Calculated properties

formula & symmetry & case & theory & remark & result & measured \\
\hline
SiGe & P3m1, #156 & - & GFN1-xTB (tight binding) & - & lowest optical phonon at the zone centre (negative if imaginary) 51.14 cm⁻¹ & - \\
Cd3Sc3As3Se2S & Cm, #8 & - & DFT (r2SCAN) & - & volume 28.0 Å³ per atom & - \\
KRbGa2Te4 & I422, #97 & - & r2SCANh & - & calculated band gap 1.63 eV & - \\
Mg2Cd3Se3Te2 & R3m, #160 & - & DFT (r2SCAN) & - & volume 30.4 Å³ per atom & - \\
WRuCoNi & Pmmm & - & PET-OMat-S (machine-learned potential) & - & lowest optical phonon at the zone centre (negative if imaginary) 112.9 cm⁻¹ & - \\
Ge5Pb3C6 & Cm, #8 & - & hybrid DFT (HSE06) & - & energy of formation 0.76 eV per atom & - \\
In3SiCN3 & Pm, #6 & - & DFT (PBEsol) & - & energy of formation -0.11 eV per atom & - \\
Ga3AlBAs5 & Imm2, #44 & - & DFT-LDA & - & energy of formation -0.17 eV per atom & - \\
CdCN2 & R-3m & - & hybrid DFT (HSE06) & - & calculated band gap 3.65 eV & - \\
SiC & C2/m, #12 & -2.4% strain applied along the [100] axis & hybrid DFT (HSE06) & - & calculated band gap 0.86 eV & unstrained SiC (4H, P63mc): band gap = 3.2 eV (298 K) \\
CoCu4Sn & F-43m & - & DFT-LDA & not the ground state; doubtful & largest spin moment on one atom 1.154 μB & - \\
AlBN2 & Pmc21, #26 & -1% equibiaxial strain in (001) & CHGNet 0.3.0 (machine-learned potential) & - & volume 8.1 Å³ per atom & - \\
Co2Pt8ZnCd & I4/mmm, #139 & - & PBEsol+DMFT & - & calculated band gap 0.00 eV & - \\
Be4ZnSe5 & R3m, #160 & - & DFT (r2SCAN) & without LO-TO splitting & top optical phonon 565 cm⁻¹ & - \\
CsK2BiF6 & R3, #146 & - & DFT (PBEsol) & - & elastic constant C33 24.54 GPa; elastic constant C44 9.54 GPa; Poisson's ratio (Hill average) 0.341; longitudinal speed of sound in a polycrystal 2.991 km/s; transverse speed of sound in a polycrystal 1.471 km/s; elastic Debye temperature 176.0 K & - \\
MgCd5S6 & Cm, #8 & -3.6% equibiaxial strain in (010) & hybrid DFT (HSE06) & - & calculated band gap 2.36 eV & - \\
HfYB4 & Pmmm, #47 & - & hybrid DFT (HSE06) & - & elastic Debye temperature 762.4 K & - \\
YPd3Al2 & P6/mmm & - & PET-OMat-S (machine-learned potential) & - & volume 17.8 Å³ per atom & - \\
Hg3NI3 & Pm, #6 & - & PET-OMAD-S (machine-learned potential) & - & lowest optical phonon at the zone centre (negative if imaginary) 16.53 cm⁻¹ & - \\
Lu2TaNbO8 & I-4, #82 & - & DFT (PBEsol) & doubtful: the cell and its end members may not have kept one structure & energy of mixing from LuNbO4 and LuTaO4 in the I41/a structure 0.134 meV/atom & - \\
Zn2SSe & P3m1, #156 & at a pressure of 1 GPa & EV93 & - & calculated band gap 2.26 eV & - \\
ReIn & P6/mmm & - & SevenNet-0 (machine-learned potential) & without LO-TO splitting & top optical phonon 163 cm⁻¹ & - \\
Cd4S2SeTe & R3m, #160 & under uniaxial strain of +1.5% in the [1-100] direction, other dimensions fixed & hybrid DFT (HSE06) & - & calculated band gap 0.74 eV & - \\
D022-Mn3Ga & - & +1% strain applied along the [001] axis & PET-OMat-S (machine-learned potential) & - & lowest optical phonon at the zone centre (negative if imaginary) 188.2 cm⁻¹ & - \\
MgSc2Se2Te2 & P1, #1 & in the MgGa2Se2Te2 lattice & DFT (r2SCAN) & - & mean distance to the nearest neighbour 2.583 Å; mean distance from the Sc site to its 4 nearest neighbours 2.637 Å & - \\
AuSn2 & R-3m, #166 & - & PET-OMat-S (machine-learned potential) & - & volume 26.1 Å³ per atom & AuSn2 (Pbca): volume = 23.88 Å³/atom (diffraction) \\
TiP2O6F2 & P-3m1, #164 & +0.75% equibiaxial strain in (0001) & SevenNet-l3i5+D3(BJ) (machine-learned potential) & without LO-TO splitting & top optical phonon 1113 cm⁻¹ & - \\
IrO2 & P42/mnm, #136 & - & DFT-LDA & - & energy of formation -1.27 eV per atom & formation enthalpy = -249.4 kJ/mol, or -0.8616 eV/atom (tetragonal, 298 K) \\
ZnAsI & Cmcm, #63 & - & HSE06+D3(BJ) & - & calculated band gap 0.56 eV & - \\
LiInTe2 & P-3m1, #164 & at a pressure of 4 GPa & MACE-MPA-0 (machine-learned potential) & - & lowest optical phonon at the zone centre (negative if imaginary) 87.17 cm⁻¹ & - \\
HgMoO4 & C2/c, #15 & +1.2% equibiaxial strain in (100) & DFT (r2SCAN) & - & lowest optical phonon at the zone centre (negative if imaginary) 62.16 cm⁻¹; mean electronic relative permittivity 4.867; long-wavelength refractive index (mean over directions) 2.206 & - \\
HfNbN2 & Pmmn, #59 & - & hybrid DFT (HSE06) & - & calculated band gap 0.00 eV & - \\